DFT results

A neutral Al vacancy (next to 8 Al, 2 Mo and 2 Ta) in TaMoCuAl8 [Cm] (33-atom cell) was studied in r²SCAN, where its average outward displacement of the defect's nearest neighbors equals -0.029 Å and its largest host-atom relaxation distance equals 0.146 Å. Ba2TiMnSe6 [P-3m1] was studied in PBEsol (remark: not the ground state), where its formation energy per atom equals -1.3 eV per atom. In2MnZnF6 [Fm-3m] was studied in HSE06, where its calculated largest Eg near the Fermi energy equals 3.759 eV, its calculated HOMO-LUMO gap equals 3.759 eV and its maximum local spin moment equals 4.483 μB. the (110) Pt5Zn surface [P4/mmm] (9.7 Å slab) was studied in optB88-vdW, where its work function Φ equals 5.8 eV. the (010) V6Mo2Mn surface [C2/m] (4.3 Å slab) was studied in r²SCAN, where its near-Fermi-level density of states (DOS, window half-width ≈ 0.2 eV) equals 1.504 states/eV per atom. Within r²SCAN, Sr2AsI [R-3m] is found to have a mean atomic volume of 36 Å³/atom. the (100) ZrAl2Si surface [I4/mmm] (7.7 Å slab) was studied in r²SCAN+rVV10, where its near-Fermi-level density of states (DOS, window half-width ≈ 0.2 eV) equals 0.380 states/eV per atom. Within r²SCAN-L, a neutral S antisite on the W site (6-fold site) in a sheet of WSTe (36-atom simulation cell, with respect to the elemental phases) (remark: doubtful: it includes the strain energy of another functional's geometry) is found to have a defect formation energy of 4.8 eV. Within PBEsol, a neutral Ca vacancy defect in SrCa2Pd2 [P4/mbm] (30 atoms per supercell) is found to have a near-Fermi-level density of states (DOS, window half-width ≈ 0.4 eV) of 0.466 states/eV per atom. the (10-10) Hf6AgSb2 surface [P-62m] (13.3 Å slab) was studied in PBEsol, where its work function Φ equals 4.1 eV. Experiment gives Ho3CuSiS7 (P63) a = 9.814 Å (hexagonal). Ho3CuSiS7 [P63] was studied in PBEsol, where its length of lattice vector a equals 9.764 Å and its cell length c equals 5.586 Å. Within PBEsol, the (11-20) PtPdNi2 surface [R-3m] (4.0 Å slab) is found to have a work function Φ of 4.9 eV. Within BEEF-vdW, a neutral Ge vacancy defect in WGeAs [C2/m] (36 atoms per supercell) (remark: doubtful: the moment doesn't fit the electron count, so bands are partly filled on this k-mesh) is found to have a total spin magnetic moment of the cell of 0.524 μB and a maximum local spin moment of 0.203 μB. Within r²SCAN, Tl2ZnSiTe4 [I-42m] is found to have a CBM effective mass of 0.46 m0. Within r²SCAN+D3(BJ), Pt5Se8Te2 [P-3m1] is found to have a near-Fermi-level density of states (DOS, window half-width ≈ 0.4 eV) of 0.279 states/eV per atom. Measurements on HoMn2Si2 (I4/mmm) find a volume of 15.93 Å³/atom (diffraction). Within r²SCAN, HoMn2Si2 [I4/mmm] is found to have a mean atomic volume of 16 Å³/atom.